Pb2ZnO2Cl2 in C2/m, in the unit cell of Sn2ZnO2Cl2 by r2SCAN+rVV10 => calculated lowest direct bandgap 3.139 eV
CsScO2 in R-3m by DFT (r2SCAN) => calculated lowest direct bandgap 3.134 eV
tausonite (strontium titanium trioxide) by evGW@r2SCAN => calculated lowest direct bandgap 4.653 eV [measured: smallest direct gap 3.75 eV (perovskite, ellipsometry)]
CH7N7O4 in Pc, biaxially strained by -3% in the (001) plane by HSE06+D3(BJ) => calculated lowest direct bandgap 3.999 eV, directionally averaged hole effective mass (harmonic mean) 4.259 m₀, strain energy Es 0.655 meV atom⁻¹, average in-plane normal stress (+ tensile, − compressive) -0.400 GPa
SiBi4Te7 in P-3m1, at 8 GPa by hybrid DFT (HSE06) => calculated lowest direct bandgap 0.337 eV
Rb2Na2Pb4SbAs3 in Cm by hybrid DFT (HSE06) => calculated lowest direct bandgap 0.926 eV, directionally averaged hole effective mass (harmonic mean) 0.389 m₀
Sr3SnS4 in Pm-3m by hybrid DFT (HSE06) => calculated lowest direct bandgap 0.833 eV
lanthanum copper oxysulfide in P4/nmm by rev-vdW-DF2 => calculated lowest direct bandgap 1.793 eV [measured: band gap 3.1 eV (ZrCuSiAs type, direct)]
antifluorite rubidium(I) oxide in Fm-3m by GW (G0W0 from HSE06) => calculated lowest direct bandgap 3.935 eV
Rb2TeBr2Cl2I2 in C2/m by GW (G0W0 from PBEsol) => calculated lowest direct bandgap 3.672 eV
Y2GaInN4 (yttrium gallium indium nitride) in Cmmm by optB88-vdW (remark: doubtful: the cell's symmetry or starting geometry may have kept it from a lower structure) => calculated lowest direct bandgap 0.687 eV
Sb2Ga2SSe5 in Cm, uniaxially strained by +1.5% along [001] by ωB97X => calculated lowest direct bandgap 5.562 eV
barium difluoride in P4/nmm, uniaxially strained by -1.5% along [110] by DFT (r2SCAN) => calculated lowest direct bandgap 7.039 eV [measured: unstrained BaF2 (Fm-3m): smallest direct gap 11.0 eV (far-UV reflectance)]
α-N in Pa-3, at 4 GPa by HSE06+D3 => calculated lowest direct bandgap 8.957 eV [measured: N2 (Pa-3): optical gap 8.5 eV (film, 6 K, VUV absorption)]
HgPbF6 (mercury lead fluoride) in R-3 by evGW@r2SCAN => calculated lowest direct bandgap 4.687 eV
Ga2AlB2N5 in R3m, at p = 3 GPa by sX-LDA => calculated lowest direct bandgap 4.310 eV
β-stannous selenide, uniaxially strained by +2% along [001], zero transverse strain by HSE06@PBE => calculated lowest direct bandgap 0.759 eV [measured: unstrained SnSe (orthorhombic layered, Pnma): smallest direct gap 1.06 eV (single crystal, 300 K, spectroscopic ellipsometry)]
LuTaO4 in Cmc21, on the lattice of LaTaO4 by hybrid DFT (HSE06) => calculated lowest direct bandgap 5.203 eV
KSe3 (potassium selenide) in C2 by DFT (r2SCAN) => calculated lowest direct bandgap 1.555 eV
AuAlSe2 (gold aluminum selenide) in I-42d, in the unit cell of AgAlSe2 by HSEsol => calculated lowest direct bandgap 0.958 eV, directionally averaged hole effective mass (harmonic mean) 0.287 m₀
InAl3P3Sb in Pmm2, uniaxially strained by -1% along [001] by DFT (LDA) => calculated lowest direct bandgap 0.866 eV
Pb3MoO6 (lead molybdenum oxide) in C2/m, in the unit cell of Ca3MoO6 by hybrid DFT (HSE06) => calculated lowest direct bandgap 0.910 eV
Pb4SSe2Te in I-42m by DFT (LDA) => calculated lowest direct bandgap 0.359 eV
CO2 in Pbcn, at 4.5 GPa by DD-r2SCANH => calculated lowest direct bandgap 11.63 eV